First-principles data

Q: What does r2SCAN meta-GGA give for Ru substituting for Ti in beta-Al2TiO5 (space group Cmcm) (16.7% Ru) (remark: doubtful: two programs disagree under PBEsol)?
A: The maximum site-projected spin moment is 1.238 Bohr magnetons.

Task: estimate the HISS result for a freestanding sheet of PtV2Se6 (space group C2/m) (1 layer).
Answer: maximum site-projected spin moment 1.724 Bohr magnetons

Q: What does HSEsol give for the α-iron(III) oxide(11-20) surface (9.4 Å film)?
A: The maximum site-projected spin moment is 4.106 Bohr magnetons.

Task: estimate the r2SCAN meta-GGA result for a neutral In vacancy in In2Al5Sb7 (space group I-4m2) (28-atom cell).
Answer: maximum site-projected spin moment 0.097 Bohr magnetons

Task: estimate the BEEF-vdW result for Ta2VO6 (space group P42/mnm) (remark: not the ground state).
Answer: maximum site-projected spin moment 2.387 Bohr magnetons

Task: estimate the DFT (PBEsol) result for MnHgC4N4S4 (space group P1) (remark: doubtful: it relaxed to a cell whose proportions differ from the given one's by over 8%).
Answer: maximum site-projected spin moment 3.852 Bohr magnetons

Task: estimate the DFT (PBEsol) result for the K2CuVSe4(100) surface (space group Fddd) (4.2 Å film).
Answer: maximum site-projected spin moment 2.302 Bohr magnetons

Task: estimate the DFT (PBEsol) result for the (110) surface of Y2V2O7 (space group C2/m) (10.7 Å film).
Answer: maximum site-projected spin moment 1.084 Bohr magnetons

Q: What does vdW-DF2 give for P substituting for Se (site 2 of 4) in HfZrSn2Se8 (space group P-3m1) (1 in 24)?
A: The maximum site-projected spin moment is 0.097 Bohr magnetons.

Q: What does r2SCAN meta-GGA give for a (11-20) film of Ba2AgSi (about 9 Å thick (on the ordered crystal's own axes), with Cu for the outermost Ag)?
A: The maximum site-projected spin moment is 0.043 Bohr magnetons.

Task: estimate the DFT (PBEsol) result for the copper niobate(100) surface (space group P-1) (10.9 Å film) (remark: not the ground state).
Answer: maximum site-projected spin moment 0.599 Bohr magnetons

Task: estimate the r2SCAN meta-GGA result for TlFeBr3 (space group Pnma).
Answer: maximum site-projected spin moment 3.590 Bohr magnetons

Q: What does r2SCAN+SOC give for AuCu3-type USn3 (remark: not the ground state; doubtful)?
A: The maximum site-projected spin moment is 2.004 Bohr magnetons.

Task: estimate the optB88-vdW result for Na4FeO3 (space group Cc).
Answer: maximum site-projected spin moment 3.283 Bohr magnetons

Q: What does r2SCAN meta-GGA give for Re substituting for Ti in hexagonal zinc metatitanate (1 in 8) (remark: doubtful: differences from other cells or methods may come from unequal k-meshes, smearings or other settings)?
A: The maximum site-projected spin moment is 1.608 Bohr magnetons.

Task: estimate the N12-SX result for cubic perovskite SrFeO3 (space group Pm-3m).
Answer: maximum site-projected spin moment 2.886 Bohr magnetons
When it is measured, the ordered moment is 2.96 μB (cubic perovskite, single crystal, for Fe, 2 K, single-crystal neutron diffraction).

Q: What does PBEsol+U give for BaSrCrNbO6 (space group F-43m) (remark: not the ground state)?
A: The maximum site-projected spin moment is 2.475 Bohr magnetons.

Q: What does r2SCAN meta-GGA give for Nb substituting for Mg in Mg2PN3 (space group Cmc21) (1 in 12) (remark: doubtful: two programs disagree under PBEsol)?
A: The maximum site-projected spin moment is 1.426 Bohr magnetons.

Task: estimate the PBEsol+SOC result for the M'-gadolinium tantalate(010) surface (10.9 Å film).
Answer: maximum site-projected spin moment 6.743 Bohr magnetons and maximum absolute m_orb over all atomic sites 0.015 Bohr magnetons

Q: What does r2SCAN meta-GGA give for neutral antisite Mo on the vanadium sublattice in VMoF6 (space group R-3) (32-atom cell)?
A: The maximum site-projected spin moment is 1.997 Bohr magnetons.

Task: estimate the r2SCAN+SOC result for the CmCl3(0001) surface (space group P63/m) (4.1 Å film).
Answer: maximum site-projected spin moment 6.544 Bohr magnetons and maximum absolute m_orb over all atomic sites 0.194 Bohr magnetons

Q: What does r2SCAN+rVV10 give for Li2MnI5 (space group Cm)?
A: The maximum site-projected spin moment is 4.081 Bohr magnetons.

Task: estimate the DFT (PBEsol) result for the sodium copper trifluoride(001) surface (space group Pnma) (8.1 Å film) (remark: doubtful: the cell isn't fully relaxed).
Answer: maximum site-projected spin moment 0.694 Bohr magnetons

Q: What does r2SCAN+rVV10 give for defect chalcopyrite manganese gallium selenide?
A: The maximum site-projected spin moment is 4.415 Bohr magnetons.
As measured, it has an ordered moment of 4.8 μB (for Mn, neutron powder diffraction at 4.2 and 3 K).

Task: estimate the HISS result for the Sr2Mn2SnO8(110) surface (space group C2/m) (5.2 Å film) (remark: doubtful: the result may have an error that comes from the set-up or the analysis).
Answer: maximum site-projected spin moment 2.597 Bohr magnetons

Task: estimate the HSE06 hybrid DFT result for the SrCoAsO6(11-20) surface (space group P312) (4.9 Å film).
Answer: maximum site-projected spin moment 1.225 Bohr magnetons

Q: What does r2SCAN+D3(BJ)-ATM give for copper(II) orthovanadate (space group P-1)?
A: The maximum site-projected spin moment is 0.681 Bohr magnetons.

Q: What does TASK give for a film with its surfaces parallel to the (110) planes of InMnI3 (about 8 Å thick (on the ordered crystal's own axes)) (remark: not the ground state)?
A: The maximum site-projected spin moment is 4.535 Bohr magnetons.

Q: What does r2SCAN meta-GGA give for the MgLa2MnO6(11-20) surface (space group R-3) (5.5 Å film) (remark: doubtful: the result may have an error that comes from the set-up or the analysis)?
A: The maximum site-projected spin moment is 2.469 Bohr magnetons.

Q: What does DFT (PBEsol) give for the (010) surface of sigma-Ni2P2O7 (space group P21/c) (9.8 Å film) (remark: not the ground state)?
A: The maximum site-projected spin moment is 1.627 Bohr magnetons.

Q: What does DFT (PBEsol) give for a film with its surfaces parallel to the (100) planes of Cs2MoOF5 (about 10 Å thick ({110} on the underlying cubic axes), with Br for the outermost F)?
A: The maximum site-projected spin moment is 0.504 Bohr magnetons.

Task: estimate the r2SCAN meta-GGA result for CuMnGaSeS2 (space group P1) (remark: not the ground state).
Answer: maximum site-projected spin moment 4.306 Bohr magnetons